First-principles data

We ran r2SCAN, harmonic on MgHfTiZnAl$_4$ (Pmm2) and found that its lowest optical phonon at Γ (negative if imaginary) by r2SCAN is 125 cm⁻¹, its highest phonon at Γ without the LO shift by r2SCAN is 349 cm⁻¹, its lowest phonon among the waves that double the cell (negative if imaginary) by r2SCAN is 69 cm⁻¹, its most imaginary phonon (negative, or 0 if there is none) by r2SCAN is 0 cm⁻¹, its top of the phonon spectrum by r2SCAN is 364 cm⁻¹ and its mean phonon frequency by r2SCAN is 230 cm⁻¹. We ran r2SCAN, harmonic on ZnTi2N3 (R3m) and found that its lowest optical phonon at Γ (negative if imaginary) by r2SCAN is 93 cm⁻¹, its highest phonon at Γ without the LO shift by r2SCAN is 743 cm⁻¹, its lowest phonon among the waves that double the cell (negative if imaginary) by r2SCAN is 46 cm⁻¹, its most imaginary phonon (negative, or 0 if there is none) by r2SCAN is 0 cm⁻¹, its top of the phonon spectrum by r2SCAN is 744 cm⁻¹ and its mean phonon frequency by r2SCAN is 357 cm⁻¹. When Sm$_2$BeO$_4$ (samarium beryllium oxide) (Pna2$_1$) is calculated with r2SCAN, harmonic, the lowest optical phonon at Γ (negative if imaginary) by r2SCAN is 44 cm⁻¹, the highest phonon at Γ without the LO shift by r2SCAN is 912 cm⁻¹, the lowest phonon among the waves that double the cell (negative if imaginary) by r2SCAN is 33 cm⁻¹, the most imaginary phonon (negative, or 0 if there is none) by r2SCAN is 0 cm⁻¹, the top of the phonon spectrum by r2SCAN is 928 cm⁻¹ and the mean phonon frequency by r2SCAN is 378 cm⁻¹. When (SF$_3$)(BF$_4$) (trifluorosulfonium tetrafluoroborate) (R3m) is calculated with r2SCAN+rVV10, harmonic, the lowest optical phonon at Γ (negative if imaginary) by r2SCAN is 16 cm⁻¹, the highest phonon at Γ without the LO shift by r2SCAN is 1133 cm⁻¹, the lowest phonon among the waves that double the cell (negative if imaginary) by r2SCAN is 22 cm⁻¹, the most imaginary phonon (negative, or 0 if there is none) by r2SCAN is 0 cm⁻¹, the top of the phonon spectrum by r2SCAN is 1187 cm⁻¹ and the mean phonon frequency by r2SCAN is 426 cm⁻¹. We ran r2SCAN, harmonic on rhombohedral LaAlO3 (R-3c) and found that its lowest optical phonon at Γ (negative if imaginary) by r2SCAN is 33 cm⁻¹, its highest phonon at Γ without the LO shift by r2SCAN is 767 cm⁻¹, its lowest phonon among the waves that double the cell (negative if imaginary) by r2SCAN is 88 cm⁻¹, its most imaginary phonon (negative, or 0 if there is none) by r2SCAN is 0 cm⁻¹, its top of the phonon spectrum by r2SCAN is 767 cm⁻¹ and its mean phonon frequency by r2SCAN is 374 cm⁻¹. When CoAl5(BO3)6 (P-3) is calculated with r2SCAN, harmonic, the lowest optical phonon at Γ (negative if imaginary) by r2SCAN is 131 cm⁻¹, the highest phonon at Γ without the LO shift by r2SCAN is 1276 cm⁻¹, the lowest phonon among the waves that double the cell (negative if imaginary) by r2SCAN is 66 cm⁻¹, the most imaginary phonon (negative, or 0 if there is none) by r2SCAN is 0 cm⁻¹, the top of the phonon spectrum by r2SCAN is 1429 cm⁻¹ and the mean phonon frequency by r2SCAN is 613 cm⁻¹. When CaMnSiS$_4$ (I222) is calculated with harmonic phonons (r2SCAN, with PBEsol+U's Born charges), the lowest optical phonon at Γ (negative if imaginary) by r2SCAN is 76 cm⁻¹, the highest phonon at Γ without the LO shift by r2SCAN is 523 cm⁻¹, the lowest phonon among the waves that double the cell (negative if imaginary) by r2SCAN is -28 cm⁻¹, the most imaginary phonon (negative, or 0 if there is none) by r2SCAN is -28 cm⁻¹ and the top of the phonon spectrum by r2SCAN is 550 cm⁻¹. We ran r2SCAN, harmonic on intermetallic Sm$_4$MgGa$_6$Al$_6$ (Im-3m) and found that its lowest optical phonon at Γ (negative if imaginary) by r2SCAN is 78 cm⁻¹, its highest phonon at Γ without the LO shift by r2SCAN is 275 cm⁻¹, its lowest phonon among the waves that double the cell (negative if imaginary) by r2SCAN is 55 cm⁻¹, its most imaginary phonon (negative, or 0 if there is none) by r2SCAN is 0 cm⁻¹, its top of the phonon spectrum by r2SCAN is 275 cm⁻¹ and its mean phonon frequency by r2SCAN is 167 cm⁻¹. We ran r2SCAN, harmonic on Be2B2O5 (Pna21) and found that its lowest optical phonon at Γ (negative if imaginary) by r2SCAN is 148 cm⁻¹, its highest phonon at Γ without the LO shift by r2SCAN is 1231 cm⁻¹, its lowest phonon among the waves that double the cell (negative if imaginary) by r2SCAN is 85 cm⁻¹, its most imaginary phonon (negative, or 0 if there is none) by r2SCAN is 0 cm⁻¹, its top of the phonon spectrum by r2SCAN is 1254 cm⁻¹ and its mean phonon frequency by r2SCAN is 686 cm⁻¹. When MgZn3Se4 (I-42m) (element: Mg) is calculated with r2SCAN+rVV10, harmonic, the lowest optical phonon at Γ (negative if imaginary) by r2SCAN is 71 cm⁻¹, the highest phonon at Γ without the LO shift by r2SCAN is 301 cm⁻¹, the lowest phonon among the waves that double the cell (negative if imaginary) by r2SCAN is 51 cm⁻¹, the most imaginary phonon (negative, or 0 if there is none) by r2SCAN is 0 cm⁻¹, the top of the phonon spectrum by r2SCAN is 320 cm⁻¹ and the mean phonon frequency by r2SCAN is 165 cm⁻¹. When Li$_3$TeF (Pm-3m) is calculated with r2SCAN, harmonic, the lowest optical phonon at Γ (negative if imaginary) by r2SCAN is 155 cm⁻¹, the highest phonon at Γ without the LO shift by r2SCAN is 322 cm⁻¹, the lowest phonon among the waves that double the cell (negative if imaginary) by r2SCAN is 74 cm⁻¹, the most imaginary phonon (negative, or 0 if there is none) by r2SCAN is 0 cm⁻¹, the top of the phonon spectrum by r2SCAN is 463 cm⁻¹ and the mean phonon frequency by r2SCAN is 214 cm⁻¹. When Zn$_2$NiTi$_3$O$_9$ (zinc nickel titanium oxide) (P-3) is calculated with harmonic phonons (r2SCAN, with PBEsol+U's Born charges), the lowest optical phonon at Γ (negative if imaginary) by r2SCAN is 70 cm⁻¹, the highest phonon at Γ without the LO shift by r2SCAN is 761 cm⁻¹, the lowest phonon among the waves that double the cell (negative if imaginary) by r2SCAN is 35 cm⁻¹, the most imaginary phonon (negative, or 0 if there is none) by r2SCAN is 0 cm⁻¹, the top of the phonon spectrum by r2SCAN is 762 cm⁻¹ and the mean phonon frequency by r2SCAN is 366 cm⁻¹. We ran r2SCAN+rVV10, harmonic on K$_3$VO$_4$ (potassium orthovanadate) (P2$_1$3) and found that its lowest optical phonon at Γ (negative if imaginary) by r2SCAN is -56 cm⁻¹, its highest phonon at Γ without the LO shift by r2SCAN is 883 cm⁻¹, its lowest phonon among the waves that double the cell (negative if imaginary) by r2SCAN is -53 cm⁻¹, its most imaginary phonon (negative, or 0 if there is none) by r2SCAN is -56 cm⁻¹ and its top of the phonon spectrum by r2SCAN is 905 cm⁻¹. When Ag$_2$CdSiTe$_4$ (I-42m) is calculated with r2SCAN+rVV10, harmonic, the lowest optical phonon at Γ (negative if imaginary) by r2SCAN is 25 cm⁻¹, the highest phonon at Γ without the LO shift by r2SCAN is 352 cm⁻¹, the lowest phonon among the waves that double the cell (negative if imaginary) by r2SCAN is 17 cm⁻¹, the most imaginary phonon (negative, or 0 if there is none) by r2SCAN is 0 cm⁻¹, the top of the phonon spectrum by r2SCAN is 359 cm⁻¹ and the mean phonon frequency by r2SCAN is 125 cm⁻¹. We ran r2SCAN+rVV10, harmonic on monoclinic SnGa2Tc (P21/c) and found that its lowest optical phonon at Γ (negative if imaginary) by r2SCAN is 59 cm⁻¹, its highest phonon at Γ without the LO shift by r2SCAN is 297 cm⁻¹, its lowest phonon among the waves that double the cell (negative if imaginary) by r2SCAN is 53 cm⁻¹, its most imaginary phonon (negative, or 0 if there is none) by r2SCAN is 0 cm⁻¹, its top of the phonon spectrum by r2SCAN is 330 cm⁻¹ and its mean phonon frequency by r2SCAN is 163 cm⁻¹. We ran r2SCAN+rVV10, harmonic on KAgSe$_2$ (potassium silver selenide) (P4/mbm) (element: Ag) and found that its lowest optical phonon at Γ (negative if imaginary) by r2SCAN is 26 cm⁻¹, its highest phonon at Γ without the LO shift by r2SCAN is 242 cm⁻¹, its lowest phonon among the waves that double the cell (negative if imaginary) by r2SCAN is 25 cm⁻¹, its most imaginary phonon (negative, or 0 if there is none) by r2SCAN is 0 cm⁻¹, its top of the phonon spectrum by r2SCAN is 254 cm⁻¹ and its mean phonon frequency by r2SCAN is 125 cm⁻¹. We ran r2SCAN, harmonic on zinc-blende BeSe (F-43m) and found that its lowest optical phonon at Γ (negative if imaginary) by r2SCAN is 496 cm⁻¹, its highest phonon at Γ without the LO shift by r2SCAN is 496 cm⁻¹, its lowest phonon among the waves that double the cell (negative if imaginary) by r2SCAN is 104 cm⁻¹, its most imaginary phonon (negative, or 0 if there is none) by r2SCAN is 0 cm⁻¹, its top of the phonon spectrum by r2SCAN is 611 cm⁻¹ and its mean phonon frequency by r2SCAN is 326 cm⁻¹. Experimentally, BeSe (F-43m) has a highest zone-centre phonon of 501 cm⁻¹ (film, Raman scattering). When PbPt$_6$O$_8$ (lead platinum oxide) (Pm-3) is calculated with r2SCAN, harmonic, the lowest optical phonon at Γ (negative if imaginary) by r2SCAN is 94 cm⁻¹, the highest phonon at Γ without the LO shift by r2SCAN is 632 cm⁻¹, the lowest phonon among the waves that double the cell (negative if imaginary) by r2SCAN is 41 cm⁻¹, the most imaginary phonon (negative, or 0 if there is none) by r2SCAN is 0 cm⁻¹, the top of the phonon spectrum by r2SCAN is 639 cm⁻¹ and the mean phonon frequency by r2SCAN is 325 cm⁻¹. We ran r2SCAN, harmonic on Cs2RbH3 (P-3m1) (element: H) and found that its lowest optical phonon at Γ (negative if imaginary) by r2SCAN is 35 cm⁻¹, its highest phonon at Γ without the LO shift by r2SCAN is 724 cm⁻¹, its lowest phonon among the waves that double the cell (negative if imaginary) by r2SCAN is 22 cm⁻¹, its most imaginary phonon (negative, or 0 if there is none) by r2SCAN is 0 cm⁻¹, its top of the phonon spectrum by r2SCAN is 727 cm⁻¹ and its mean phonon frequency by r2SCAN is 289 cm⁻¹. We ran r2SCAN, harmonic on CuBe$_2$BS$_4$ (I-4) and found that its lowest optical phonon at Γ (negative if imaginary) by r2SCAN is 152 cm⁻¹, its highest phonon at Γ without the LO shift by r2SCAN is 674 cm⁻¹, its lowest phonon among the waves that double the cell (negative if imaginary) by r2SCAN is 105 cm⁻¹, its most imaginary phonon (negative, or 0 if there is none) by r2SCAN is 0 cm⁻¹, its top of the phonon spectrum by r2SCAN is 703 cm⁻¹ and its mean phonon frequency by r2SCAN is 370 cm⁻¹. When intermetallic PaOs$_2$ (P6$_3$/mmc) is calculated with r2SCAN, harmonic, the lowest optical phonon at Γ (negative if imaginary) by r2SCAN is -60 cm⁻¹, the highest phonon at Γ without the LO shift by r2SCAN is 235 cm⁻¹, the lowest phonon among the waves that double the cell (negative if imaginary) by r2SCAN is -49 cm⁻¹, the most imaginary phonon (negative, or 0 if there is none) by r2SCAN is -60 cm⁻¹ and the top of the phonon spectrum by r2SCAN is 235 cm⁻¹. We ran r2SCAN, harmonic on CaBeGe (calcium beryllium germanide) (P-6m2) and found that its lowest optical phonon at Γ (negative if imaginary) by r2SCAN is 167 cm⁻¹, its highest phonon at Γ without the LO shift by r2SCAN is 442 cm⁻¹, its lowest phonon among the waves that double the cell (negative if imaginary) by r2SCAN is 93 cm⁻¹, its most imaginary phonon (negative, or 0 if there is none) by r2SCAN is 0 cm⁻¹, its top of the phonon spectrum by r2SCAN is 526 cm⁻¹ and its mean phonon frequency by r2SCAN is 250 cm⁻¹. When hcp gold (P6$_3$/mmc) is calculated with r2SCAN, harmonic, the lowest optical phonon at Γ (negative if imaginary) by r2SCAN is 34 cm⁻¹, the highest phonon at Γ without the LO shift by r2SCAN is 134 cm⁻¹, the lowest phonon among the waves that double the cell (negative if imaginary) by r2SCAN is 26 cm⁻¹, the most imaginary phonon (negative, or 0 if there is none) by r2SCAN is 0 cm⁻¹, the top of the phonon spectrum by r2SCAN is 141 cm⁻¹ and the mean phonon frequency by r2SCAN is 81 cm⁻¹. We ran r2SCAN+rVV10, harmonic on Ti10CuGa2Sb5 (Cm) (element: Sb) and found that its lowest optical phonon at Γ (negative if imaginary) by r2SCAN is 83 cm⁻¹, its highest phonon at Γ without the LO shift by r2SCAN is 314 cm⁻¹, its lowest phonon among the waves that double the cell (negative if imaginary) by r2SCAN is 67 cm⁻¹, its most imaginary phonon (negative, or 0 if there is none) by r2SCAN is 0 cm⁻¹, its top of the phonon spectrum by r2SCAN is 316 cm⁻¹ and its mean phonon frequency by r2SCAN is 192 cm⁻¹.